DFT results

crystal  space group  case  expt.  method  atomic volume [Å3/atom]
bcc elemental sodium  -  -  volume 37.71 Å³/atom (5 K, diffraction)  PBEsol  36
Na4Au2CS  Amm2  -  -  PET-OMAD-S (machine-learned potential)  19
rutile MnF2  P42/mnm  -  volume 13.10 Å³/atom (diffraction)  MACE-MPA-0 (machine-learned potential)  14
V3Ta2CN4  No. 156  (10-10) in-plane biaxial strain of -1.2%  -  PBE  10
GeScSbTe4  No. 119  [001] axis strained uniaxially by -0.75%  -  MACE-MPA-0 (machine-learned potential)  31
A15 AlMo3  No. 223  -  -  CHGNet 0.3.0 (machine-learned potential)  16
ordered VSe1.5Te0.5  No. 31  -  -  PBE+D3(BJ)  20
Sn2AuSb2  No. 21  -  -  PET-OMat-S (machine-learned potential)  27
LuNaO2  No. 141  -  -  PBE  13
ZrRb4Se4  No. 215  (110) in-plane biaxial strain of -1%  -  PET-OMat-S (machine-learned potential)  39
SiCu3  Pm-3m  -  -  LDA  11
Ta3WC4  C2/c  -  -  SevenNet-l3i5 (machine-learned potential)  11
Pb3ZrNb2O9  Cmmm  +0.8% biaxial strain in the (001) plane  -  PBEsol  14
beta-gallium monosulfide  No. 194  (0001) in-plane biaxial strain of +1.6%  unstrained GaS (P63/mmc): volume 21.57 Å³/atom (diffraction)  PBE+D3(BJ)  22
WAl3  I4/mmm  -  -  PET-MAD-S 1.6 (machine-learned potential)  15
Hf3S4Se2  No. 164  (0001) in-plane biaxial strain of +2%  -  PBE+D3(BJ)  23
Sn4Cu3Ag7Pd2  No. 6  [001] axis strained uniaxially by -2.4%  -  PET-OMat-S (machine-learned potential)  18
ScGaO3  R-3  -  -  PET-OMat-S (machine-learned potential)  11
Ga4Te2SeS  P3m1  P3m1 order with 12% unlike pairs  -  PET-MAD-S 1.6+D3(BJ) (machine-learned potential)  26
InGa2Al3N6  Cm  +1% uniaxial strain along [001]  -  PBEsol  12
Sn2Co3Se2  No. 166  -  -  SevenNet-0 (machine-learned potential)  17
PdHf2  No. 139  -  volume 19.48 Å³/atom (diffraction)  r²SCAN  19
ordered Si0.5Ge0.5  No. 11  (001) in-plane biaxial strain of -2%  -  MACE-MPA-0 (machine-learned potential)  21
InAgO  P4/mmm  -  -  AM05  17